Calculated properties

Calculations on Ga3Al3As2Sb4 (Cm) (biaxially strained by -1.6% in the (100) plane) with DFT (r2SCAN) yield a conduction-band effective mass of 0.15 m_e.
With DFT (PBE), we obtain for PtCoO2 delafossite (+3% uniaxial deformation along [0001]) (remark: doubtful) a density of states within about 0.2 eV of the Fermi energy of 0.229 states/eV per atom.
Calculations on inverse perovskite LiBaF3 (+1.5% [110]/[001] shear strain) with HSE06@PBE yield a calculated lowest direct band-gap energy E_dir of 8.862 eV. In the lab, unstrained LiBaF3 (Pm-3m) shows an optical gap of 10.08 eV (single crystal, VUV absorption edge).
Calculations on YScN2 (P4/mmm) with WC yield a volume of 12.9 Å3/atom.